Formula; Symmetry; System; Method; Intraband plasma energy ħω_p [eV]; measured
rock-salt YTe; No. 225; -; r²SCAN+rVV10, from the optical spectrum; 5.89; -
CaSiB; No. 187; -; r²SCAN, from the optical spectrum; 4.73; -
ScTaC2; No. 166; -; r²SCAN, from the optical spectrum; 3.72; -
Mg8PdHg; No. 123; -; r²SCAN, from the optical spectrum; 6.47; -
LiMg4InSn; No. 123; wavelength: 250, thickness: 10; PBEsol, from the optical spectrum; 3.49; -
Ba5Ca3Nb9O27; No. 35; -; r²SCAN, from the optical spectrum; 3.50; -
Mg2PdP; Fm-3m; -; r²SCAN, from the optical spectrum; 6.88; -
Hf2Re; I4/mmm; wavelength: 800, thickness: 10; PBEsol, from the optical spectrum; 4.59; -
InBi2Te; No. 166; -; r²SCAN+rVV10, from the optical spectrum; 8.24; -
LiCuGa; No. 194; wavelength: 250, thickness: 10; PBEsol, from the optical spectrum; 7.42; -
Sn2SbTe; No. 166; -; r²SCAN, from the optical spectrum; 6.68; -
SrPt2P; P6222; -; r²SCAN, from the optical spectrum; 2.59; -
Ti2AlSi3; Amm2; -; r²SCAN, from the optical spectrum; 3.38; -
Mg2Al; No. 189; wavelength: 532, thickness: 10; PBE, from the optical spectrum; 7.21; -
CaMgTl2; No. 225; -; r²SCAN, from the optical spectrum; 5.40; -
ZrSiS; No. 129; -; r²SCAN+rVV10, from the optical spectrum; 2.65; plasma energy 3.17 eV (in the basal plane, 295 K, polarised reflectivity)
LiMgCdIn; F-43m; wavelength: 250, thickness: 10; PBEsol, from the optical spectrum; 7.68; -
BaMg2RhH8; Pmmm; -; r²SCAN+rVV10, from the optical spectrum; 3.55; -
Nb6NiPd; No. 200; -; r²SCAN+rVV10, from the optical spectrum; 3.11; -
Li3Sn; No. 166; -; r²SCAN, from the optical spectrum; 4.75; -
Lu5Hg2N5; No. 139; -; r²SCAN+rVV10, from the optical spectrum; 2.42; -
Mg5Hg3Sb; No. 193; -; r²SCAN, from the optical spectrum; 4.83; -
SrMg2Al2; No. 139; wavelength: 300, thickness: 10; PBEsol, from the optical spectrum; 5.87; -
KThSe4; No. 65; wavelength: 633, thickness: 10; PBEsol, from the optical spectrum; 4.90; -